Calculated properties

Calculations on Ba3Sc2Cu2O5S2 (space group I4/mmm) (under uniaxial strain of -2.25% in the [001] direction) with GW (G₀W₀@HSE06) yield a calculated minimum direct band gap of 3.270 eV. In the lab, unstrained Ba3Sc2Cu2O5S2 (I4/mmm) shows a band gap of 3.24 eV (powder, diffuse reflectance).
Calculations on TaFeCoPb (space group F-43m) with DFT-PBEsol yield a volume per atom of 14.7 Å³ per atom.
With B3LYP+SOC, we obtain for PdHgF6 (space group R-3) (lattice fixed to that of NiHgF6) a calculated E_gap of 3.96 eV.
With HSE12s, we obtain for BaZn3O4 (space group Cmmm) (remark: without LO-TO splitting) an ω_max(Γ) of 637 cm⁻¹.